Calculated properties

Task: estimate the PBE+D3(BJ) result for ordered W₀.₅Mo₀.₅S₂ (space group No. 160) (-1.5% strain applied along the [11̄00] axis) (remark: doubtful).
Answer: m_e* 0.57 mₑ

Task: estimate the DFT-PBEsol result for Ga₂NP (space group No. 160).
Answer: cell volume per atom 15.5 Å^3/atom

Q: What does vdW-DF-C09 give for Ga₄SiO₈ (space group No. 12) (at 1.5 GPa)?
A: The cell volume per atom is 10.5 Å^3/atom.

Task: estimate the DFT-PBEsol result for Cd₃Be₃S₅Te (space group No. 156).
Answer: formation energy per atom -0.60 eV atom⁻¹

Task: estimate the PBEsol+U+D3 result for AuAlO₂ (space group No. 166).
Answer: min. optical phonon freq. at Γ (imag. as negative) 99.60 cm^-1

Q: What does PET-OMAD-S (machine-learned potential) give for GaAlNSb (space group P3m1)?
A: The cell volume per atom is 17.5 Å^3/atom.

Q: What does DFT-PBEsol give for akimotoite (MgSiO3) (space group R-3)?
A: The min. optical phonon freq. at Γ (imag. as negative) is 282.5 cm^-1, the mean clamped-ion dielectric constant is 3.160, the orientationally averaged refractive index in the long-wavelength limit is 1.778 and the optical birefringence (extraordinary minus ordinary) is -0.035.
Experimentally, MgSiO3 (Pbca) has an electronic permittivity of 2.76 (along a, 60 K, polarised infrared reflectance). Experimentally, MgSiO3 (clinoenstatite) has a refractive index of 1.654 (at 589 nm, single listed index). Experimentally, MgSiO3 (enstatite, Pbca) has a size of the birefringence of 0.01 (at 589 nm).

Task: estimate the hybrid DFT (HSE06) result for CrCl₃ (space group No. 148) (in the CrBr₃ lattice).
Answer: maximum local spin moment 2.854 Bohr magnetons
Experimentally, unstrained CrCl3 (vacancy-ordered CdCl2 type) has an ordered moment of 3 μB (for Cr).

Task: estimate the DFT-PBEsol result for KLaSn₂O₆ (space group No. 123) (uniaxial [001] strain of +2%, laterally clamped).
Answer: σ (uniaxial, tension positive) 5.436 GPa

Task: estimate the DFT (r2SCAN) result for WMoSe2Te2 (space group P3m1) (+2.25% biaxial strain in the (0001) plane).
Answer: harmonic average of the effective mass of holes over crystal directions 0.816 mₑ

Q: What does DFT (r2SCAN) give for Cd₂AsI (space group No. 187)?
A: The electronic density of states near the Fermi level (within about 0.2 eV) is 0.182 states/eV per atom and the average Fermi velocity is 4.658 10⁵ m/s.

Q: What does GFN1-xTB (tight binding) give for ordered Sn₀.₂Si₀.₈C (space group No. 82)?
A: The C13 is 139.4 GPa, the C33 is 303.0 GPa, the C44 is 157.3 GPa, the ν_H is 0.242, the empirically predicted hardness H_V is 18.16 GPa and the isotropic aggregate V_P is 9.208 km s⁻¹.

Q: What does DFT-PBE give for ordered PtGe₀.₅Si₀.₅ (space group No. 26) (-1.5% strain applied along the [010] axis)?
A: The cell volume per atom is 16.1 Å^3/atom.

Task: estimate the DFT-PBE result for InBN₂ (space group No. 166).
Answer: calculated direct gap E_g,dir 0.613 eV

Task: estimate the DFT-PBEsol result for Zr2TaNb2N5 (space group R3m).
Answer: cell parameter a 3.149 Å, c 38.35 Å, density ρ 9.367 g/cc, mean nearest-neighbour (NN) spacing 2.206 Å, min. Nb–1NN distance 2.199 Å and distance from Nb to its farthest first-shell neighbor 2.224 Å

Task: estimate the vdW-DF-C09 result for RbBrF₆ (space group No. 148) (in the CsBrF₆ lattice).
Answer: min. optical phonon freq. at Γ (imag. as negative) 53.73 cm^-1

Q: What does DFT-PBE give for an isolated sheet of InTe?
A: The E_vac − E_CBM is 4.05 eV.

Task: estimate the DFT-PBE result for ordered Sn₀.₂₅Si₀.₇₅ (space group No. 160) (in the GeSi₃ lattice).
Answer: VRH shear modulus G 42.24 GPa, polycrystalline Young's modulus (Hill) 112.7 GPa, C11 171.4 GPa, C12 88.80 GPa, C13 74.63 GPa and C33 202.0 GPa

Q: What does HSEsol give for cubic PbTiO₃?
A: The calculated direct gap E_g,dir is 2.676 eV.

Q: What does DFT-PBE give for LiGaAsCl (space group I212121) (+2% biaxial strain in the (010) plane)?
A: The elastic strain energy is 1.832 meV/atom and the mean biaxial stress (tension positive) is 0.718 GPa.

Q: What does DFT-PBE give for ordered W₀.₅Mo₀.₅O₃ (space group No. 99) ((001) in-plane biaxial strain of -2%)?
A: The elastic strain energy is 12.86 meV/atom and the mean biaxial stress (tension positive) is -6.658 GPa.

Q: What does revPBE give for In₆PAs₃Sb₂ (space group No. 156)?
A: The electronic density of states near the Fermi level (within about 0.4 eV) is 0.471 states/eV per atom.

Task: estimate the CHGNet 0.3.0 (machine-learned potential) result for CsCl-type AlRh.
Answer: VRH shear modulus G 44.56 GPa, polycrystalline Young's modulus (Hill) 121.4 GPa, C11 188.3 GPa, C12 126.2 GPa, C44 56.78 GPa and ν_H 0.362

Q: What does Tersoff (force field) give for Ge5Si3 (space group P3m1) (-2.4% uniaxial strain along [0001])?
A: The min. optical phonon freq. at Γ (imag. as negative) is 71.33 cm^-1.

Q: What does DFT-PBEsol give for TiTaCo₆ (space group No. 123) (+1.5% strain applied along the [100] axis)?
A: The c is 7.078 Å, the density ρ is 10.62 g/cc, the mean nearest-neighbour (NN) spacing is 2.496 Å, the min. Ta–1NN distance is 2.529 Å, the distance from Ta to its farthest first-shell neighbor is 2.553 Å and the ⟨ε_⊥⟩ is -0.506 %.

Task: estimate the PET-MAD-S 1.6 (machine-learned potential) result for Pb₂GeSTe₂ (space group No. 156).
Answer: formation energy per atom -0.37 eV atom⁻¹

Task: estimate the DFT-PBEsol result for Ca₆SnO₈ (space group No. 225).
Answer: density ρ 3.780 g/cc, mean nearest-neighbour (NN) spacing 2.251 Å, cell parameter a 9.495 Å and average of the 6 shortest interatomic distances from the Sn site 2.111 Å

Task: estimate the PET-OMAD-S+D3(BJ) (machine-learned potential) result for InAlN2 (space group Pmc21).
Answer: formation energy per atom -0.79 eV atom⁻¹

Task: estimate the PET-MAD-S 1.6 (machine-learned potential) result for NbP (space group No. 187).
Answer: min. optical phonon freq. at Γ (imag. as negative) 346.0 cm^-1

Task: estimate the DFT (r2SCAN) result for VWO₅ (space group No. 38).
Answer: net magnetization 0.13 μB/atom

Q: What does DFT-PBEsol give for RuNi (space group No. 123) (+1.5% strain applied along the [100] axis)?
A: The cell volume per atom is 12.0 Å^3/atom.

Q: What does DFT-PBEsol give for Co₃PdSi₄ (space group No. 146) (remark: doubtful: it includes the strain energy of another functional's geometry)?
A: The formation energy per atom is -0.58 eV atom⁻¹.